Computed values

BaCuSi (P$\bar{6}$m2, No. 187); SG4; resistivity times mean free path, ρλ (in the basal plane) 11.13 10⁻¹⁶ Ω m²; resistivity times mean free path, ρλ (along c) 93.12 10⁻¹⁶ Ω m²
HfIrAuIn (F$\bar{4}$3m, No. 216), in the unit cell of HfIrCuIn; AM05; density of states within about 0.2 eV of the Fermi level 0.510 states/eV per atom; mean Fermi velocity 5.423 10⁵ m/s
GdAuF$_{6}$ (R$\bar{3}$, No. 148); SevenNet-l3i5 (machine-learned potential) (remark: doubtful: it relaxed to a cell whose proportions differ from the given one's by over 8%); formation energy -2.4 eV per atom
Sn3Ge4C (P3m1), +1% uniaxial strain along [0001]; DFT (r2SCAN) (remark: without LO-TO splitting); highest zone-center phonon 562 cm⁻¹
Li$_{4}$CuNBrCl (Imm2, No. 44), (010) in-plane biaxial strain of +0.5%; DFT-PBEsol; energy relative to the unstrained cell 0.291 meV/atom; mean in-plane stress, positive in tension 0.576 GPa
Nb$_{2}$VAu (P4/mmm, No. 123); DFT-PBEsol (remark: without LO-TO splitting); highest zone-center phonon 261 cm⁻¹
niobium monosulfide (P$\bar{6}$m2, No. 187), (10$\bar{1}$0) in-plane biaxial strain of -2%; rev-vdW-DF2; density of states within about 0.2 eV of the Fermi level 0.598 states/eV per atom; mean Fermi velocity 5.728 10⁵ m/s; energy relative to the unstrained cell 14.02 meV/atom; mean in-plane stress, positive in tension -7.413 GPa
LaRh$_{2}$ZnIn$_{2}$ (Cccm, No. 66); PET-OMat-S (machine-learned potential); shear modulus (Hill average) 31.31 GPa; Young's modulus (Hill average) 84.60 GPa; highest zone-centre vibration of the computed cell 241.4 cm⁻¹; Poisson's ratio (Hill average) 0.351; longitudinal speed of sound in a polycrystal 3.990 km/s; transverse speed of sound in a polycrystal 1.912 km/s
NbMoCo$_{2}$ (Cmmm, No. 65); DFT-PBEsol; formation energy 0.0 eV per atom
Sc4Ag4AlGa3 (Imm2); DFT (r2SCAN); density of states within about 0.4 eV of the Fermi level 0.607 states/eV per atom; highest zone-centre vibration of the computed cell 309.4 cm⁻¹
BaAs (P$\bar{6}$m2, No. 187); DFT-PBEsol (remark: without LO-TO splitting); highest zone-center phonon 189 cm⁻¹
YAlGa (P$\bar{6}$m2, No. 187), in the unit cell of YAlSi; HISS; theoretical band gap 0.0 eV
lead telluride (P6$_{3}$/mmc, No. 194), (11$\bar{2}$0) in-plane biaxial strain of -1.2%; DFT (r2SCAN) (remark: without LO-TO splitting); highest zone-center phonon 109 cm⁻¹; vs experimental value: unstrained PbTe (Fm-3m): highest zone-centre phonon = 31.69 cm⁻¹ (300 K, zone-centre TO phonon)
TiSnS$_{3}$Se (C2/m, No. 12); DFT-PBEsol; elastic Debye temperature 267.5 K
TiGeSi$_{2}$O$_{8}$ (Immm, No. 71), (001) in-plane biaxial strain of -1.6%; DFT (r2SCAN); volume 9 Å³ per atom
Au2Cu2SnSb (I4mm); SOGGA11; density of states within about 0.2 eV of the Fermi level 0.334 states/eV per atom